Computed values

Q: What does r2SCAN+rVV10 give for AlOF (Pnma)?
A: The calculated band gap E_g is 6.13 eV.

Q: What does DD-r2SCANH with spin-orbit coupling give for CdMgS2 (#115)?
A: The calculated band gap E_g is 3.96 eV.

Task: estimate the an optimally tuned hybrid result for AgNd3SiSe7 (#173) (remark: 4f levels left out).
Answer: calculated band gap E_g 2.58 eV

Q: What does r2SCANh give for Ti3GeO8 (Cmmm)?
A: The calculated band gap E_g is 2.88 eV.

Task: estimate the HSE06 result for Mg2GeSiN4 (Pmn21).
Answer: calculated band gap E_g 3.96 eV

Q: What does HSE06 give for Li2SnSe3 (Cc)?
A: The calculated band gap E_g is 2.17 eV.

Task: estimate the r2SCAN+rVV10 result for ZnBeGe2N4 (I-4).
Answer: calculated band gap E_g 2.91 eV

Task: estimate the HSE06 result for Hg3Se2S (#9).
Answer: calculated band gap E_g 0.00 eV

Task: estimate the HSE06 result for KOsO3 (Pm-3m).
Answer: calculated band gap E_g 1.73 eV

Q: What does HSE06 give for BiBa4AsO (#107)?
A: The calculated band gap E_g is 1.12 eV.

Q: What does HSE06 give for Au2BeSiTe4 (#82)?
A: The calculated band gap E_g is 1.02 eV.

Task: estimate the r2SCAN result for Bi12WO20 (I23).
Answer: calculated band gap E_g 0.00 eV

Task: estimate the HSE06 result for Be4CdTe5 (#119).
Answer: calculated band gap E_g 2.50 eV

Q: What does r2SCAN+rVV10 give for BiAlCdTe (#29)?
A: The calculated band gap E_g is 0.69 eV.

Q: What does HSE06 give for BaSe2S (#4)?
A: The calculated band gap E_g is 2.09 eV.

Q: What does r2SCAN give for CuP2O6 (#15)?
A: The calculated band gap E_g is 0.92 eV.

Q: What does HSE06 give for ZnBiO3 (#146)?
A: The calculated band gap E_g is 1.47 eV.

Q: What does HSE06 with spin-orbit coupling give for Ge(SeO3)2 (P21/c)?
A: The calculated band gap E_g is 5.78 eV.
When it is measured, the band gap is 5.27 eV (powder, optical diffuse reflectance).

Q: What does DD-RSH-CAM give for Be17Ca12O29 (#216)?
A: The calculated band gap E_g is 7.26 eV.

Q: What does HSE06 give for GaBiSe3 (#11)?
A: The calculated band gap E_g is 1.47 eV.

Q: What does HSE06 give for CaGeTe2 (#166)?
A: The calculated band gap E_g is 2.08 eV.

Q: What does r2SCAN give for Ti5B6 (#65)?
A: The calculated band gap E_g is 0.00 eV.

Task: estimate the G0W0 with spin-orbit coupling result for InCdPS (#160).
Answer: calculated band gap E_g 1.61 eV

Task: estimate the r2SCAN+rVV10 result for CaLi2SiO4 (#121).
Answer: calculated band gap E_g 6.20 eV

Task: estimate the HSE06 result for MgAl2S4 (Fd-3m).
Answer: calculated band gap E_g 3.50 eV
In the lab, MgAl2S4 (Pnma) shows a band gap of 4.14 eV (single crystal, 300 K, optical energy gap).

Q: What does DD-r2SCANH with spin-orbit coupling give for Ta3YO9 (#11)?
A: The calculated band gap E_g is 5.59 eV.

Q: What does r2SCAN+rVV10 give for Sr3Sc4O9 (R3)?
A: The calculated band gap E_g is 4.02 eV.

Task: estimate the r2SCAN+rVV10 result for InNaSe2 (#227).
Answer: calculated band gap E_g 1.55 eV

Q: What does DD-r2SCANH with spin-orbit coupling give for Ag3AsSe4 (#31)?
A: The calculated band gap E_g is 0.85 eV.

Task: estimate the HSE06 result for SnTi3Y4O14 (#166).
Answer: calculated band gap E_g 4.77 eV

Q: What does HSE06 give for Ti2Zr3Pb5O15 (#8)?
A: The calculated band gap E_g is 3.86 eV.

Q: What does G0W0 with spin-orbit coupling give for tetragonal BiOI?
A: The calculated band gap E_g is 2.31 eV.
When it is measured, the band gap is 1.77 eV.